Simulation summary

r²SCANh run on CuInTe2 (I-42d) finished: theoretical maximum bandgap in the neighbourhood of the Fermi energy = 0.959 eV, theoretical occupied-unoccupied gap = 0.959 eV [experiment: band gap = 1.01 eV (chalcopyrite)]
r²SCAN+SOC run on copper germanium sulfide (Imm2, No. 44), (010) surface plane, 22.1 Å thick film finished: E_vac − E_CBM = 4.77 eV
r2SCAN run on Zn2In3MnS8 (R-3m, No. 166) finished: electronic DOS in a window of about ±0.4 eV centered on the Fermi energy = 0.143 states/eV per atom, spin polarization near EF = 99.32 %, maximum local spin moment = 3.975 μ_B
SevenNet-0 (machine-learned potential) run on Pt6Ga8Si (R-3, No. 148), neutral Pt-site vacancy, 30-atom supercell, referenced to the pure elements (remark: doubtful: it relaxed to a cell whose proportions differ from the given one's by over 8%) finished: formation enthalpy = 1.70 eV
BEEF-vdW run on Mo3WRh8 (Cm, No. 8) (remark: doubtful: it includes the strain energy of another functional's geometry) finished: ΔHf = -0.22 eV per atom
r2SCAN run on PdPtNi2Ge2 (P2_1/m, No. 11) finished: ΔHf = -0.42 eV per atom
DSH run on n = 3 Ruddlesden–Popper Sr4Ti3O10 finished: theoretical maximum bandgap in the neighbourhood of the Fermi energy = 4.499 eV, theoretical occupied-unoccupied gap = 4.499 eV [experiment: Sr4Ti3O10 (I4/mmm): band gap = 3.39 eV (film, 49.3 nm, in the basal plane, ellipsometry and reflectivity)]
r2SCAN run on RbO4Br (Pnma, No. 62), (100) surface plane, 4.7 Å thick film finished: E_vac − E_CBM = 3.20 eV
r2SCAN run on MgIn2P2 (P6_3/mmc, No. 194), (10-10) surface plane, 6.8 Å thick film finished: electronic DOS in a window of about ±0.2 eV centered on the Fermi energy = 0.785 states/eV per atom
HSE06 run on VNbCSn (P-6m2, No. 187), (11-20) surface plane, 7.9 Å thick film finished: theoretical bandgap = 0.00 eV
HSE06 run on SrRuNiO6 (P312, No. 149), (11-20) surface plane, 7.5 Å thick film (remark: doubtful) finished: theoretical bandgap = 0.97 eV
HISS run on Mg2RhCoSb2 (C2/c, No. 15), Fe-on-Rh substitution, sublattice concentration 1/4 finished: electronic DOS in a window of about ±0.4 eV centered on the Fermi energy = 0.181 states/eV per atom, spin polarization near EF = 30.86 %, total magnetization of the cell = 10.26 μ_B, maximum local spin moment = 2.854 μ_B